Simulation summary

AM05 predicts that bromargyrite (silver bromide) (-0.5% biaxial strain in the (111) plane) has an energy relative to the unstrained cell of 0.043 meV/atom and a mean in-plane stress, positive in tension of -0.077 GPa. DFT-PBE predicts that nickel disilicide (space group No. 225) has a density of states within about 0.2 eV of the Fermi level of 0.304 states/eV per atom and a mean Fermi velocity of 6.867 10⁵ m/s. DFT (LDA) gives TiO2 (space group P42/nmc) (on the lattice of ZrO2) a calculated band gap of 1.7 eV. In experiments on unstrained TiO2 (anatase, I41/amd), the band gap is 3.2 eV. DFT-PBEsol gives the lead hafnium titanium oxide Pb2HfTiO6 (space group No. 225) (+1.5% biaxial strain in the (001) plane) a volume of 13 Å³ per atom. DFT-PBE predicts that FeMnPdNi (space group Pmmm) (on the lattice of FePtPdNi) has a magnetic moment of 1.9 μB per atom. DFT-PBEsol predicts that a 2D sheet of HfZrS2Se2 has an electron affinity of 5.3 eV. DFT-PBE predicts that BaSrLaRuO6 (space group No. 146) (-3% biaxial strain in the (0001) plane) has a largest spin moment on one atom of 1.539 μB, an energy relative to the unstrained cell of 7.977 meV/atom and a mean in-plane stress, positive in tension of -2.035 GPa. LAK gives TiV2NbO8 (space group Cmm2) (remark: doubtful: it includes the strain energy of another functional's geometry) a formation energy of -3.0 eV per atom. PBE+U predicts that the barium vanadium oxide Ba3VO5 (space group No. 140) has a volume of 18 Å³ per atom. DFT-r2SCAN predicts that Cu2AlGaO4 (space group P-3m1) has a volume of 10 Å³ per atom. DFT-PBEsol gives CuO (space group P42/mmc) a density of states within about 0.2 eV of the Fermi level of 0.542 states/eV per atom and a mean Fermi velocity of 3.087 10⁵ m/s. DFT-HSE06 gives ordered HgSe0.5Te0.5 (space group No. 156) (+1% uniaxial strain along [11-20]) (remark: doubtful: the gap is so narrow that the bands may be crossed or inverted) a calculated smallest direct gap of 0.053 eV. PBE0 predicts that rhombohedral KAsF6 (space group R-3) has a calculated band gap of 8.0 eV. DFT-r2SCAN predicts that Ge2C (space group No. 156) has a density of states within about 0.2 eV of the Fermi level of 0.205 states/eV per atom. PET-OMAD-S (machine-learned potential) gives rock-salt GeS (space group Fm-3m) a formation energy of -0.3 eV per atom. When GeS (orthorhombic, Pnma) is measured, the formation enthalpy is -69 kJ/mol. DFT (LDA) predicts that InGaSSe (space group No. 160) (+1.5% uniaxial strain along [11-20]) has a hole mass (harmonic mean over directions) of 0.196 m_e. AM05 gives ordered Nb0.4Ta0.6C (space group No. 160) (remark: doubtful: it includes the strain energy of another functional's geometry) a formation energy of 0.0 eV per atom. HSEsol predicts that the indium tungsten oxide In6WO12 (space group No. 148) has a calculated band gap of 3.6 eV. DFT-PBEsol predicts that the indium gallium arsenide InGa2As3 (space group No. 6) (Pm order with 50% unlike pairs) has a formation energy of -0.3 eV per atom. LAK gives purple plague (AuAl2) (space group No. 225) (+1% uniaxial strain along [111], other dimensions held) a calculated band gap of 0.0 eV. Experiment gives unstrained AuAl2 (Fm-3m) a band gap of 0 eV (a metal, no gap). DFT (LDA) predicts that ordered Sn0.125Ge0.25Si0.625 (space group No. 156) (at 6 GPa) has a density of states within about 0.2 eV of the Fermi level of 0.126 states/eV per atom. rev-vdW-DF2 predicts that ScGe2SbTe5 (space group P3m1) (+1% biaxial strain in the (0001) plane) has a lattice constant a of 4.258 Å, a lattice constant c of 16.91 Å, a density of 5.941 g/cm³, a mean distance to the nearest neighbour of 2.940 Å, a shortest distance from Ge to its first shell of neighbours of 2.916 Å and a longest distance from Ge to its first shell of neighbours of 3.115 Å. MACE-MPA-0 (machine-learned potential) predicts that Sr3ZrTi2O9 (space group P4/mmm) (+2.4% biaxial strain in the (001) plane) has an energy relative to the unstrained cell of 15.28 meV/atom and a mean in-plane stress, positive in tension of 7.390 GPa. PBE+D3(BJ) gives w-indium nitride (remark: without LO-TO splitting) a highest zone-center phonon of 555 cm⁻¹. In experiments on InN (F-43m), the highest zone-centre phonon is 457 cm⁻¹ (film, Raman scattering).